Computed values

w-BN
functional: r2SCAN+D4
remark: without LO-TO splitting
highest zone-center phonon frequency: 1150 cm⁻¹
experiment: BN (hexagonal, AA' stacking, P63/mmc): highest zone-centre phonon = 1367 cm⁻¹ (infrared spectroscopy)